{"formula": "tetragonal NdScSi", "sg": "I4/mmm, No. 139", "xc": "PBEsol", "atomic volume [A^3/atom]": 23.3}
{"formula": "tetragonal Ba2MgF6", "sg": "I4/mmm, No. 139", "case": "(001) biaxial strain, ε = +1.5%", "xc": "r2SCAN", "atomic volume [A^3/atom]": 15.0}
{"formula": "trigonal Nb5RuCN5", "sg": "P3m1, No. 156", "xc": "PBEsol", "atomic volume [A^3/atom]": 10.7}
{"formula": "tetragonal NaCu2PSe4", "sg": "I-42m, No. 121", "xc": "PET-MAD-S 1.6+D3(BJ) (machine-learned potential)", "atomic volume [A^3/atom]": 21.8}
{"formula": "InSnSb", "sg": "P3m1", "case": "-1.5% uniaxial strain along [0001]", "xc": "LDA", "atomic volume [A^3/atom]": 27.7}
{"formula": "W2AuPd3", "sg": "Pmm2", "case": "+0.8% uniaxial strain along [001]", "xc": "r2SCAN", "atomic volume [A^3/atom]": 15.3}
{"formula": "alpha-Pt2Si", "case": "(100) biaxial strain, ε = -1.2%", "xc": "BLYP", "atomic volume [A^3/atom]": 16.6, "lab value": "unstrained Pt2Si (I4/mmm): volume = 15.49 Å³/atom (diffraction)"}
{"formula": "monoclinic VCr2W3Pt6", "sg": "C2/m, No. 12", "xc": "PET-OMat-S (machine-learned potential)", "atomic volume [A^3/atom]": 14.9}
{"formula": "hexagonal TiAgAl2", "sg": "P-6m2, No. 187", "xc": "LDA", "atomic volume [A^3/atom]": 15.6}
{"formula": "tetragonal Pb3Hf2O7", "sg": "I4/mmm, No. 139", "xc": "WC", "atomic volume [A^3/atom]": 14.8}
{"formula": "SbGa2NAs2", "sg": "Imm2", "xc": "PET-MAD-S 1.6 (machine-learned potential)", "remark": "doubtful: it relaxed to a cell whose proportions differ from the given one's by over 8%", "atomic volume [A^3/atom]": 20.7}
{"formula": "hcp Ru", "sg": "P63/mmc", "case": "+2% uniaxial strain along [1-100]", "xc": "HSE06", "atomic volume [A^3/atom]": 13.3, "lab value": "unstrained Ru (P63/mmc): volume = 13.55 Å³/atom (diffraction)"}
{"formula": "monoclinic ZnHgSe2", "sg": "Cm, No. 8", "case": "uniaxially strained by -1% along [001]", "xc": "MACE-MPA-0 (machine-learned potential)", "atomic volume [A^3/atom]": 27.0}
{"formula": "trigonal Cd2ZnSeTe2", "sg": "P3m1, No. 156", "xc": "PET-OMAD-S (machine-learned potential)", "atomic volume [A^3/atom]": 30.0}
{"formula": "DyIrSi3", "sg": "I4mm", "xc": "MACE-MPA-0 (machine-learned potential)", "atomic volume [A^3/atom]": 17.3}
{"formula": "orthorhombic PtSi", "sg": "Cmcm, No. 63", "xc": "r2SCAN", "atomic volume [A^3/atom]": 16.1, "lab value": "PtSi (Pnma): volume = 14.79 Å³/atom (diffraction)"}
{"formula": "BaRhAsO6", "sg": "P312", "xc": "PBEsol", "atomic volume [A^3/atom]": 14.1}
{"formula": "cubic LiRhIn2", "sg": "Fm-3m, No. 225", "xc": "PBEsol", "atomic volume [A^3/atom]": 16.6}
{"formula": "tetragonal RbAgPo", "sg": "P4/nmm, No. 129", "xc": "rSCAN", "atomic volume [A^3/atom]": 35.6}
{"formula": "tetragonal B2NP", "sg": "P-4m2, No. 115", "case": "at a pressure of 2 GPa", "xc": "vdW-DF3-opt2", "atomic volume [A^3/atom]": 8.6}
{"formula": "Y2SbSe", "sg": "C2/m", "xc": "PBEsol", "atomic volume [A^3/atom]": 25.8}
{"formula": "monoclinic K3AgBr3I", "sg": "Cm, No. 8", "xc": "r2SCAN+SOC", "atomic volume [A^3/atom]": 36.1}
{"formula": "monoclinic Rb2ZrClI3Br2", "sg": "Cm, No. 8", "xc": "LDA", "atomic volume [A^3/atom]": 34.0}
{"formula": "orthorhombic Sc4BS3", "sg": "Cmmm, No. 65", "xc": "PBEsol", "atomic volume [A^3/atom]": 16.5}
{"formula": "orthorhombic SnSi11", "sg": "Pmm2, No. 25", "xc": "LDA", "atomic volume [A^3/atom]": 20.7}
{"formula": "LaAlSe2", "sg": "Pmn21", "xc": "mBEEF", "atomic volume [A^3/atom]": 24.5}
{"formula": "Ba3Pd3Zn3Ga2Si", "sg": "Cm", "xc": "HSE06", "atomic volume [A^3/atom]": 24.7}
{"formula": "Pd5Sn", "sg": "C2/m", "xc": "PET-OMat-S (machine-learned potential)", "atomic volume [A^3/atom]": 16.0}
{"formula": "trigonal CdBeZn2S4", "sg": "P3m1, No. 156", "xc": "PBEsol", "atomic volume [A^3/atom]": 19.2}
{"formula": "rhombohedral In3Ga2As4Sb", "sg": "R3m, No. 160", "case": "(0001) biaxial strain, ε = +1%", "xc": "r2SCAN+D3(BJ)-ATM", "atomic volume [A^3/atom]": 27.5}
{"formula": "Bi2S2Te", "sg": "Cm", "xc": "r2SCAN+D3(BJ)", "atomic volume [A^3/atom]": 28.7}
{"formula": "monoclinic Cd3Sn3BiAs2Sb3", "sg": "Cm, No. 8", "xc": "PBEsol", "atomic volume [A^3/atom]": 32.4}